DFT results

SCAN run on GeHf2O6Sn, two-dimensional structure, +1% biaxial strain in its plane finished: effective mass of electrons = 1.11 m0
PBEsol run on O6PbSnTi2 (No. 99), +1.5% biaxial strain in the (110) plane, other dimensions held (remark: doubtful) finished: effective mass of electrons = 0.95 m0
PBEsol run on Mg2InGa3O8 (R-3m), -1.6% biaxial strain in the (0001) plane finished: effective mass of electrons = 0.28 m0
mBJ run on Cd3S3Se2Zn2 (No. 160), -4.5% uniaxial strain along [1-100] finished: effective mass of electrons = 0.22 m0
PBEsol run on AlInO3 (No. 8) finished: effective mass of electrons = 0.26 m0
rev-vdW-DF2 run on Sn7ZnO8 (Cm), +1% uniaxial strain along [100] finished: effective mass of electrons = 0.48 m0
GLLB-SC run on GeP, two-dimensional structure finished: effective mass of electrons = 0.27 m0
PBE run on SnCdSSe (Pmm2) (remark: doubtful) finished: effective mass of electrons = 0.33 m0
r2SCAN run on Se4SnTi (No. 82) finished: effective mass of electrons = 0.62 m0
LDA run on CdMg3S3Te (P3m1), -1% biaxial strain in the (0001) plane finished: effective mass of electrons = 0.18 m0
rev-vdW-DF2 run on GeO2Pb (No. 8) finished: effective mass of electrons = 0.48 m0
r2SCAN run on defect chalcopyrite CdGa2Se4, -3% biaxial strain in the (001) plane finished: effective mass of electrons = 0.17 m0; vs experiment: unstrained CdGa2Se4 (I-4): electron mass = 0.14 m_e (single crystal, 13 K, analysis of measured exciton spectra)
PBEsol run on ordered Si0.25Ge0.75O2 (No. 71), at 6 GPa finished: effective mass of electrons = 0.30 m0
PBE run on β-N4Si3, -1% uniaxial strain along [1-100] finished: effective mass of electrons = 0.50 m0; vs experiment: N4Si3 (amorphous): electron mass = 0.5 m_e (film, approximate value)
r2SCAN run on ZrSiO4 (F-43m), at 5 GPa finished: effective mass of electrons = 0.66 m0
PBEsol run on Se2W, two-dimensional structure, +0.5% biaxial strain in its plane finished: effective mass of electrons = 0.33 m0
PBE+D3 run on CaClNSr (No. 160) finished: effective mass of electrons = 0.60 m0
AM05 run on Al5InSb6 (No. 157) finished: effective mass of electrons = 0.15 m0
PBEsol run on ordered Cs0.5Rb1.5Se3 (No. 8) finished: effective mass of electrons = 0.51 m0
BLYP+U run on BiClMnS2 (No. 12), +1% biaxial strain in the (001) plane finished: effective mass of electrons = 0.45 m0
r2SCAN run on AlBa2O6Ta (No. 225) finished: effective mass of electrons = 0.93 m0
r2SCAN run on PbSrZr2O6 (P4/mmm) (remark: doubtful) finished: effective mass of electrons = 0.82 m0
BLYP run on LaO3Sc (No. 140) finished: effective mass of electrons = 1.03 m0
PBE run on GeHf2O6 (C222), at 2 GPa finished: effective mass of electrons = 0.61 m0
PBE run on AlAs, -2.4% uniaxial strain along [001] finished: effective mass of electrons = 0.34 m0; vs experiment: unstrained AlAs (zincblende, F-43m): electron mass = 0.35 m_e (300 K)
vdW-DF-cx run on orthorhombic MgGeN2 (Pna21), +3% biaxial strain in the (001) plane, other dimensions held finished: effective mass of electrons = 0.22 m0
LDA run on O2Ti (No. 137), at 8 GPa finished: effective mass of electrons = 0.65 m0; vs experiment: O2Ti (anatase, I41/amd) at ambient pressure: electron mass = 1 m_e (approximate)
PBE+rVV10L run on MgLa2O4 (I4/mmm), +1.6% uniaxial strain along [110] finished: effective mass of electrons = 0.58 m0
LDA run on PbZrO3 (Amm2), -1.6% biaxial strain in the (010) plane finished: effective mass of electrons = 0.32 m0
rev-vdW-DF2 run on Ge3S2Se2Sn (No. 6), +3% biaxial strain in the (001) plane, other dimensions held finished: effective mass of electrons = 0.30 m0
r²SCAN+rVV10 run on NiPSe3 (No. 146), +1.5% biaxial strain in the (0001) plane finished: effective mass of electrons = 1.38 m0
PW91 run on BaS3Ti (No. 156) finished: effective mass of electrons = 0.85 m0